DFT results

YPO$_{4}$ (P$\bar{4}$m2, #115) / r2SCAN / formation energy from the elements: -3.11 eV/atom
ordered ZnTe$_{0.6}$Se$_{0.4}$ (P1, #1) / r²SCAN+rVV10 / formation energy from the elements: -0.64 eV/atom
LiB$_{2}$C$_{5}$N (Pnma, #62) / r2SCAN / formation energy from the elements: -0.37 eV/atom
intermetallic MgFeCu$_{2}$ (Cm, #8) / r2SCAN / formation energy from the elements: -0.04 eV/atom
Mn$_{5}$Ge$_{3}$C (P6$_{3}$/mcm, #193) / r2SCAN / formation energy from the elements: -0.08 eV/atom
titanium rhenium oxide (Ti$_{2}$ReO$_{6}$) (P2$_{1}$/c, #14) / r2SCAN / formation energy from the elements: -2.73 eV/atom
LiBa$_{2}$LaBe$_{2}$(CO$_{3}$)$_{6}$ (C2, #5) / r2SCAN / formation energy from the elements: -2.24 eV/atom
intermetallic Ba$_{2}$SrPb$_{2}$Sn$_{4}$ (C2/m, #12) / r²SCAN+rVV10 / formation energy from the elements: -0.65 eV/atom
AgBiCd2S4 (Cmmm) / r2SCAN / formation energy from the elements: -0.51 eV/atom
Li$_{4}$Ni$_{3}$Pd$_{3}$Nb$_{2}$O$_{16}$ (C2/m, #12) / r²SCAN+U / formation energy from the elements: -1.74 eV/atom
K$_{5}$SiN$_{3}$ (P$\bar{4}$m2, #115) / r2SCAN / formation energy from the elements: -0.37 eV/atom
copper nickel ruthenium oxide (CuNiRu$_{2}$O$_{6}$) (C2/m, #12) / r²SCAN+U / formation energy from the elements: -1.00 eV/atom
tungsten oxide (WO$_{2}$) (Pbcn, #60) / HSE06 / formation energy from the elements: -1.85 eV/atom [observed: WO2 (P21/c): formation enthalpy = -1.97 eV/atom (298 K)]
Cs$_{4}$SiI$_{3}$ (I$\bar{4}$3m, #217) / SCAN / formation energy from the elements: -1.29 eV/atom
copper gallium oxide (CuGaO$_{3}$) (Immm, #71) / r2SCAN / formation energy from the elements: -1.19 eV/atom
GaSiAsO$_{5}$ (P1, #1) / r²SCAN+rVV10 / formation energy from the elements: -2.19 eV/atom
gold tin germanide (AuSn$_{5}$Ge) (P3m1, #156) / r2SCAN / formation energy from the elements: 0.00 eV/atom
molybdenum nickel zinc phosphide (MoNi$_{2}$ZnP$_{3}$) (P2$_{1}$/m, #11) / r²SCAN+rVV10 / formation energy from the elements: -0.49 eV/atom
KCu$_{2}$Cl$_{4}$F (P$\bar{1}$, #2) / r²SCAN+rVV10 / formation energy from the elements: -1.38 eV/atom
tetragonal BaTiO$_{3}$ (P4mm, #99) / r²SCANh / formation energy from the elements: -3.43 eV/atom [observed: formation enthalpy = -1659.8 kJ/mol, or -3.4405 eV/atom (298 K)]
intermetallic MoCoPt$_{2}$ (P$\bar{1}$, #2) / r2SCAN / formation energy from the elements: -0.26 eV/atom
Zn2Ga3MoO8 (P2221) / r2SCAN / formation energy from the elements: -1.94 eV/atom
CBi$_{2}$ (P2/m, #10) / r²SCAN+rVV10 / formation energy from the elements: 0.04 eV/atom
intermetallic Ti$_{2}$FeNi (Fm$\bar{3}$m, #225) / r2SCAN / formation energy from the elements: -0.27 eV/atom [observed: Ti2FeNi (alloy, Pm-3m): formation enthalpy = -136.8 kJ/mol (300 K, solution calorimetry in liquid Al)]